Calculated properties

| Formula | Space group | System | experiment | Theory | Remark | Result |
|---|---|---|---|---|---|---|
| Cd$_{5}$S$_{2}$Te$_{3}$ | I-4m2 | - | - | LAK | - | atomic volume 33 Å3/atom |
| LaNRu$_{2}$Si$_{2}$ | I4/mmm | +1.5% axial strain in the [110] direction | - | GGA-PBEsol | - | average DOS within approximately ±0.2 eV of the Fermi level 0.276 states/eV per atom; strain energy 1.882 meV/atom; uniaxial stress (tension positive) 2.547 GPa |
| Br$_{4}$ClILu$_{2}$ | P1 | - | - | HSE06+D3(BJ) | - | frequency of the lowest Γ-point optical mode (negative values denote imaginary frequencies) 41.84 1/cm |
| O$_{8}$PtS$_{2}$ | C2/m | - | - | MACE-MPA-0+D3(BJ) (machine-learned potential) | - | bulk modulus 21 GPa |
| InO$_{4}$W | Cmmm | - | - | GGA-PBEsol | without LO-TO splitting | highest optical phonon frequency at Γ 786 1/cm |
| CsLi5Bi2 | P3m1 | - | - | PBEsol+D3(BJ) | - | calculated band gap E$_{g}$ 0.0 eV |
| LiCaZn4Ga2Al2 | C222 | - | - | r2SCAN+D3(BJ) | - | formation enthalpy -0.2 eV per atom |
| V2O2IBr3 | P1 | - | - | r²SCAN | doubtful: it includes the strain energy of another functional's geometry | formation enthalpy -1.7 eV per atom |
| AsBeRb | P-6m2 | - | - | SCAN | - | atomic volume 24 Å3/atom |
| O$_{4}$Rb$_{2}$Te | I-42m | - | - | r2SCAN+D3(BJ)-ATM | - | formation enthalpy -1.5 eV per atom |
| BrCl$_{2}$In | C2/m | under +1.5% shear between [010] and [001] | - | r2SCAN+D3(BJ) | - | calculated band gap E$_{g}$ 3.6 eV |
| La$_{4}$O$_{4}$STe | Cmmm | - | - | HSE | - | calculated band gap E$_{g}$ 3.3 eV |
| AgCuRu$_{2}$ | Pmmm | - | - | PET-OMAD-S (machine-learned potential) | - | G$_{Hill}$ 55.92 GPa; polycrystalline Young's modulus (Hill) 153.2 GPa; ν (Hill average) 0.370; polycrystalline longitudinal sound velocity 4.921 km s⁻¹; polycrystalline shear wave velocity 2.235 km s⁻¹; Debye temperature from elastic constants 312.4 K |
| Ge$_{5}$N$_{8}$Sn | R-3m | - | - | r²SCAN | doubtful | lattice thermal conductivity κ$_{L}$ along c at 300 K 33.62 W/m·K |
| Al$_{3}$As$_{3}$GaP | R3m | - | - | GGA-PBEsol | - | formation enthalpy -0.4 eV per atom |
| Ba$_{2}$F$_{6}$Sn | Immm | - | - | GGA-PBEsol | without LO-TO splitting | highest optical phonon frequency at Γ 308 1/cm |
| AgS$_{2}$Sb | Pnma | - | AgS2Sb (C2/c): volume 23.17 Å³/atom (diffraction) | BEEF-vdW | - | atomic volume 25 Å3/atom |
| Y6Ge3SeS2 | C2/m | - | - | GGA-PBEsol | - | atomic volume 23 Å3/atom |
| CoMn$_{2}$Ni$_{9}$ | P-3m1 | - | - | optB88-vdW | - | net magnetic moment μ 1.1 Bohr magnetons per atom |
| LiNi | R-3m | using the MgNi cell parameters | - | optB86b-vdW | - | spin polarization near the Fermi level -26.75 %; largest atomic spin magnetic moment 0.112 μ_B |
| H$_{6}$K$_{2}$Pd | Fm-3m | - | - | GGA-PBEsol | - | ν (Hill average) 0.271; polycrystalline longitudinal sound velocity 3.490 km s⁻¹; polycrystalline shear wave velocity 1.956 km s⁻¹; Debye temperature from elastic constants 265.2 K |
| MnFe2Al3 | P4/mmm | at 4 GPa | - | HSE | doubtful: the run may have ended in a false, metastable or unconverged electronic or spin state | largest atomic spin magnetic moment 3.779 μ_B |
| Cl$_{4}$LiY | C2/m | +2% [010] uniaxial strain, lateral dimensions fixed | - | HSE06+D3 | - | calculated smallest valence-to-conduction band gap at the same k-point 5.424 eV; strain energy 1.376 meV/atom; uniaxial stress (tension positive) 1.022 GPa |
| BeHg$_{4}$S$_{5}$ | I-4 | - | - | HSE | - | ρ 7.022 g/cm^3; mean nearest-neighbour distance 2.339 angstrom; length of lattice vector a 8.969 angstrom; c 5.712 angstrom; avg. 1NN shell distance (S site) 2.339 angstrom |
| CdI$_{2}$O$_{2}$Pb$_{2}$ | C2/m | - | - | LDA | - | polycrystalline shear wave velocity 1.480 km s⁻¹; Debye temperature from elastic constants 170.0 K |
| InNi$_{2}$Sn | Cmcm | - | - | r²SCAN | - | formation enthalpy 0.0 eV per atom |
| CCdN$_{2}$ | R-3m | under +1.2% shear between [11-20] and [1-100] | - | LDA | - | frequency of the lowest Γ-point optical mode (negative values denote imaginary frequencies) 199.8 1/cm; mean clamped-ion dielectric constant 4.709; mean long-wavelength refractive index 2.170 |
| BaCuSe$_{3}$Y | Cmcm | - | - | HSE | - | formation enthalpy -1.8 eV per atom |
| B5N3PAs | Imm2 | - | - | GGA-PBEsol | - | bulk modulus 250 GPa |
| Ca3AuN | Pm-3m | +1.2% uniaxial strain along [001] | - | GGA-PBEsol | - | frequency of the lowest Γ-point optical mode (negative values denote imaginary frequencies) 68.15 1/cm |
| Hf4AuC2As | P-6m2 | - | - | r2SCAN-L | - | average DOS within approximately ±0.2 eV of the Fermi level 0.432 states/eV per atom |
| Al$_{2}$AsIn$_{3}$Sb$_{4}$ | R3m | - | - | GGA-PBEsol | without LO-TO splitting | highest optical phonon frequency at Γ 343 1/cm |